DFT results

compound & space group & system & method & remark & result & lab value \\
\hline
perovskite LuGaO3 & Pnma & - & r2SCAN & - & elastic shear modulus 96 GPa; E 250 GPa & - \\
Bi16O25 & I-42m & - & r²SCAN+rVV10 & - & E_form -1.28 eV per atom & - \\
Cu2ZnGeTe2S2 & No. 1 & temperature: 300, bands: hse06, carriers: electrons, doping: 19 & strained cells' stresses (r²SCAN) & - & longitudinal elastic stiffness given to AMSET 108 GPa & - \\
Sr2Pd & No. 12 & - & r²SCAN+rVV10 & - & a-axis plasma energy ħω_p 2.70 eV; b-axis plasma energy ħω_p 2.48 eV; c-axis plasma energy ħω_p 2.30 eV; max. eigenvalue of the ω_p tensor 2.87 eV & - \\
RbAgHfTe3 & No. 11 & - & r²SCAN+rVV10 & - & theoretical band gap E_g 0.41 eV & - \\
Re3Rh & P63/mmc & - & r2SCAN & - & magnetic moment 0.00 μB/atom & - \\
Tm4PdTl(311) surface & No. 216 & - & r2SCAN & - & E_surf 1.25 J/m2 & - \\
Zr4Co2In4Sn & Cmmm & - & r2SCAN & - & magnetic moment 0.00 μB/atom & - \\
Gd2Zr2O7 pyrochlore(211) surface & - & - & r2SCAN & - & E_surf 1.56 J/m2 & - \\
zinc-blende BeS & - & temperature: 300, mass of: Be, mass: 6.4 & Boltzmann equation in r²SCAN, with Be's mass set to 6.4 & - & share of κ_lat due to interband phonon tunnelling at 300 K (r2SCAN, Boltzmann equation, mass substitution on one element) 0.00 %; Γ_4ph/Γ_total of heat-carrying phonons at 300 K (r2SCAN, BTE, mass of one element changed) 9.0 %; mean free path Λ_50 at which the normalized cumulative κ_lat reaches 0.5 (r²SCAN BTE, one element's mass modified, T = 300 K) 263.2 nm; lattice thermal conductivity along the a axis at 300 K from the Boltzmann transport equation in r2SCAN with the atomic mass of one element changed 228.42 W m⁻¹ K⁻¹; b-axis lattice thermal conductivity at 300 K (BTE, r2SCAN) with the atomic mass of one element changed 228.42 W m⁻¹ K⁻¹; lattice thermal conductivity along the c axis at 300 K (BTE, r2SCAN, one element's mass modified) 228.42 W m⁻¹ K⁻¹ & - \\
SrMg2Sb2 & P-3m1 & (10-11) surface & r²SCAN+rVV10 & - & VBM depth below vacuum 4.02 eV & - \\
Mo2C & P-31m & - & linear response in r²SCAN & - & electron-phonon coupling constant λ 1.03 & Mo2C (Pbcn): electron–phonon coupling constant 0.51 (polycrystal, by McMillan's formula, inverted McMillan formula) \\
BiAl(BO3)2 & C2 & - & HSE06 & - & lattice thermal conductivity along the a axis at 300 K from the Boltzmann transport equation with HSE06 3.35 W m⁻¹ K⁻¹; HSE06-BTE κ_l ∥ b at 300 K 1.40 W m⁻¹ K⁻¹; HSE06 lattice thermal conductivity κ_lat in the c direction at 300 K from the phonon Boltzmann equation 2.46 W m⁻¹ K⁻¹; Λ_50 at 300 K (phonon BTE, HSE06) 14.2 nm; isotropic average of κ_l at 300 K in the absence of isotopic disorder (HSE06 Boltzmann transport calculation) 2.18 W m⁻¹ K⁻¹; Γ_4ph/Γ_total of heat-carrying modes (300 K, BTE, HSE06) 34.1 % & - \\
Ni5SbTe2 & I4/mmm & - & r²SCAN+rVV10 & - & E_form -0.18 eV per atom & - \\
Ga2SeS & P-3m1 & (0001) surface & r²SCAN+rVV10 & - & E_surf 0.13 J/m2 & - \\
CuMg2InSe4 & No. 31 & spin-restricted & r²SCAN+rVV10 & - & volume 25.1 Å³/atom & - \\
Ag2CdSiTe2Se2 & C2 & - & Boltzmann equation in r²SCAN & - & relative coherence contribution to the lattice thermal conductivity at 300 K (BTE, r2SCAN) 17.85 %; lattice thermal conductivity anisotropy κ_max/κ_min at 300 K (r2SCAN) 1.22; κ_lat along the lowest-conductivity axis (T = 300 K, r²SCAN) 0.54 W m⁻¹ K⁻¹; r2SCAN average phonon linewidth-to-frequency ratio at 300 K 6.8 %; lattice thermal conductivity (κ_xx + κ_yy + κ_zz)/3 at 300 K (r2SCAN, BTE) 0.62 W m⁻¹ K⁻¹ & - \\
Ho5SiS5 & Cm & - & r2SCAN & - & density ρ 6.56 g cm⁻³; signed distance to the hull of all other phases (positive above) 52 meV/atom; total density of states (TDOS) at E_F 0.20 per eV per atom & - \\
CdAlSbTe & No. 29 & - & r2SCAN & - & high-frequency relative permittivity 8.71; lowest Γ-point optical vibrational wavenumber 35 cm⁻¹; maximum phonon frequency ω_max 327 cm⁻¹ & - \\
ZnAl2Te4 & No. 82 & carriers: holes & PBEsol, with HSE06's band energies & - & acoustic-phonon contribution to the hole resistivity, to the nearest 5% 10 %; HSE06 valence-band density-of-states mass 0.79 m0 & - \\
AgZnGaSe3 & Cm & - & r2SCAN & - & K_0 60 GPa & - \\
Li3Zn2SbO6 & C2/m & - & r²SCANh & - & theoretical band gap E_g 4.41 eV & - \\
SnW2O8 & P2/c & - & strained cells' levels (r²SCAN, without spin-orbit coupling) & - & deformation potential constant E_1 for electrons 2.6 eV & - \\
SrV4O10 & No. 2 & - & r²SCAN+U & - & density ρ 3.89 g cm⁻³; signed distance to the hull of all other phases (positive above) -8 meV/atom & - \\
Ti4ZnN2 & No. 194 & - & r²SCAN, with independent particles & - & k_film(193 nm) 2.21; film refractive index at 193 nm 1.62 & - \\
Ca2Cu3Ga6 & No. 189 & - & r2SCAN & - & color coordinate difference a* − b* -4.5 & - \\
BaMnPF & No. 129 & gap: HSE06, wavelength: 248, thickness: 500 & r²SCAN with independent particles and HSE06's gap, where absorption reaches 1 per μm & - & absorption onset (α = 1 μm⁻¹) 1.91 eV & - \\
CuCrO4 & P-1 & temperature: 300 & Boltzmann equation in PET-OMat, on a structure that the potential relaxed and DFT didn't & without scattering by spins & Tr(κ_L)/3 at 300 K (BTE, ML interatomic potential) 2.58 W m⁻¹ K⁻¹; κ_ph at 300 K along the most thermally conductive direction, from the BTE using a machine learning potential (MLP) 3.76 W m⁻¹ K⁻¹; Boltzmann-transport lattice thermal conductivity κ_l along the poorest-conducting direction at 300 K from a machine-learned force field 1.02 W m⁻¹ K⁻¹; ratio of maximum to minimum directional lattice thermal conductivity at 300 K from the Boltzmann transport equation with a machine learning interatomic potential 3.68; κ_L,avg (300 K, isotopically pure, BTE, MLIP) 2.59 W m⁻¹ K⁻¹; lattice thermal conductivity along the a axis at 300 K from the Boltzmann transport equation with a machine learning interatomic potential 1.76 W m⁻¹ K⁻¹ & - \\
hexagonal perovskite Ba5Nb4O15 & - & - & r²SCAN+rVV10 & - & E_form -3.28 eV per atom & - \\
LiSrCd4 & P6/mmm & - & r²SCAN, with independent particles & - & k_film(248 nm) 1.77; film refractive index at 248 nm 0.85 & - \\
Mg3VO4 & No. 139 & - & r²SCAN+U & - & elastic shear modulus 128 GPa; E 307 GPa & - \\
Na4SnO4 & P-1 & (01-1) surface & r2SCAN & - & E_surf 0.60 J/m2 & - \\